Benchmark for C3H12Ga2N2Se7 (P21)

Volume: calculated: r2SCAN+rVV10 14.43 Å³/atom | lab: 14.55 Å³/atom (293 K, diffraction)